Calculated properties

At the PET-MAD-S 1.6 (machine-learned potential) level, AuInPtSn [P3m1] (remark: without LO-TO splitting) shows a top zone-centre optical mode of 168 1/cm.
Measurements on In0.5Ga0.5P (alloy, F-43m) find a highest zone-centre phonon of 372 cm⁻¹ (infrared transmission). At the GGA-PBEsol level, ordered In0.5Ga0.5P [P3m1] (remark: without LO-TO splitting) shows a top zone-centre optical mode of 352 1/cm.